Formula & Symmetry & System & Functional & Remark & Result & experiment \\
\hline
WSe2 & - & freestanding sheet, using the WS2 cell parameters & PBE & - & conduction band minimum below the vacuum level 3.52 eV & - \\
MgTiGeO5 & Amm2, No. 38 & +4.5% (100) biaxial strain & PBEsol & - & cell volume per atom 11.7 Å³/atom & - \\
TiW2NbO8 & Cmm2, No. 35 & - & WC & - & DOS within ~0.4 eV of E_F 0.380 states/eV per atom & - \\
Ir3In & Pm-3m, No. 221 & - & AM05 & - & K_0 283 GPa & - \\
BaPbTi2O6 & Pmm2, No. 25 & - & PBE+U & - & calculated E_g^dir 2.330 eV & - \\
LiNbF3 & P6_3/mmc, No. 194 & - & AM05 & doubtful: it includes the strain energy of another functional's geometry & formation energy per atom -1.98 eV atom⁻¹ & - \\
ordered Al0.75In0.25N & I4/mmm, No. 139 & - & HSE06@PBE & - & calculated E_g^dir 4.586 eV & - \\
NbCu & R-3m, No. 166 & - & SevenNet-l3i5 (machine-learned potential) & - & stiffness matrix element C11 133.2 GPa; stiffness matrix element C12 124.7 GPa; stiffness matrix element C13 56.54 GPa; stiffness matrix element C33 295.7 GPa; stiffness matrix element C44 47.10 GPa & - \\
wurtzite GaP & P6_3mc, No. 186 & - & HSE06 & - & calculated E_g 2.22 eV & GaP (P63mc): band gap 2.19 eV (nanostructure, film, 10 K, photoluminescence excitation) \\
Li2AgH3 & C2/m, No. 12 & - & PBE & - & cell volume per atom 9.1 Å³/atom & - \\
W2Mo2SeTe7 & P3m1, No. 156 & - & rev-vdW-DF2 & - & calculated E_g^dir 0.780 eV & - \\
TiNb5N6 & Cmmm, No. 65 & - & PBE & - & formation energy per atom -1.12 eV atom⁻¹ & - \\